{"formula": "FeCoAs", "sg": "P-62m", "xc": "r2SCAN meta-GGA", "remark": "In frozen waves, with the same functional and other k-points, the mode nearest to the one at 20 cm⁻¹ lies at 40, so that frequency is doubtful", "highest mode slope [cm-1/GPa]": 3.6, "highest mode Gruneisen parameter": 1.91, "least Gruneisen parameter of modes from 50 cm-1": 1.1, "bulk modulus [GPa]": 160}
{"formula": "Nb2CAs MAX phase", "xc": "r2SCAN meta-GGA", "highest mode slope [cm-1/GPa]": 4.2, "highest mode Gruneisen parameter": 1.51, "least Gruneisen parameter of modes from 50 cm-1": 0.99, "bulk modulus [GPa]": 215, "experiment": "bulk modulus = 224 GPa (295 K, synchrotron X-ray diffraction in a diamond anvil cell to 41 GPa)"}
{"formula": "holmium oxysulfide", "sg": "P-3m1", "xc": "r2SCAN meta-GGA", "highest mode slope [cm-1/GPa]": 3.0, "highest mode Gruneisen parameter": 0.85, "least Gruneisen parameter of modes from 50 cm-1": 0.78, "bulk modulus [GPa]": 134}
{"formula": "B1 rubidium fluoride", "xc": "r2SCAN meta-GGA", "highest mode slope [cm-1/GPa]": 13.5, "highest mode Gruneisen parameter": 2.60, "least Gruneisen parameter of modes from 50 cm-1": 2.6, "bulk modulus [GPa]": 30, "experiment": "bulk modulus = 27 GPa (rocksalt, adiabatic)"}
{"formula": "Sb4Se3S3", "sg": "P21/m", "xc": "r2SCAN+rVV10", "highest mode slope [cm-1/GPa]": -3.4, "highest mode Gruneisen parameter": -0.26, "least Gruneisen parameter of modes from 50 cm-1": -0.32, "bulk modulus [GPa]": 24}
{"formula": "SrGe2F6", "sg": "C2/m", "xc": "r2SCAN+rVV10", "highest mode slope [cm-1/GPa]": 5.7, "highest mode Gruneisen parameter": 0.36, "least Gruneisen parameter of modes from 50 cm-1": -1.4, "bulk modulus [GPa]": 35}
{"formula": "MnGa4 intermetallic", "sg": "Im-3m", "xc": "r2SCAN meta-GGA", "highest mode slope [cm-1/GPa]": 6.6, "highest mode Gruneisen parameter": 1.71, "least Gruneisen parameter of modes from 50 cm-1": -0.8, "bulk modulus [GPa]": 89}
{"formula": "tin disulfide", "sg": "R-3m", "xc": "r2SCAN+rVV10", "highest mode slope [cm-1/GPa]": 3.9, "highest mode Gruneisen parameter": 0.27, "least Gruneisen parameter of modes from 50 cm-1": 0.09, "bulk modulus [GPa]": 25, "experiment": "SnS2 (P-3m1): bulk modulus = 27.9 GPa"}
{"formula": "As2Se3", "sg": "C2/m", "xc": "r2SCAN+rVV10", "highest mode slope [cm-1/GPa]": 0.2, "highest mode Gruneisen parameter": 0.02, "least Gruneisen parameter of modes from 50 cm-1": -0.4, "bulk modulus [GPa]": 24, "experiment": "As2Se3 (amorphous): bulk modulus = 14.038 GPa (298 K, isothermal, ultrasonic interferometry)"}
{"formula": "Ca10(PO4)6Se", "sg": "P-3", "xc": "r2SCAN meta-GGA", "highest mode slope [cm-1/GPa]": 5.5, "highest mode Gruneisen parameter": 0.43, "least Gruneisen parameter of modes from 50 cm-1": -0.2, "bulk modulus [GPa]": 88}
{"formula": "D022 TaAl3", "sg": "I4/mmm", "xc": "r2SCAN meta-GGA", "highest mode slope [cm-1/GPa]": 4.0, "highest mode Gruneisen parameter": 1.56, "least Gruneisen parameter of modes from 50 cm-1": 1.5, "bulk modulus [GPa]": 143}
{"formula": "hafnium triselenide", "sg": "P21/m", "xc": "r2SCAN+rVV10", "highest mode slope [cm-1/GPa]": -2.8, "highest mode Gruneisen parameter": -0.34, "least Gruneisen parameter of modes from 50 cm-1": -0.36, "bulk modulus [GPa]": 36}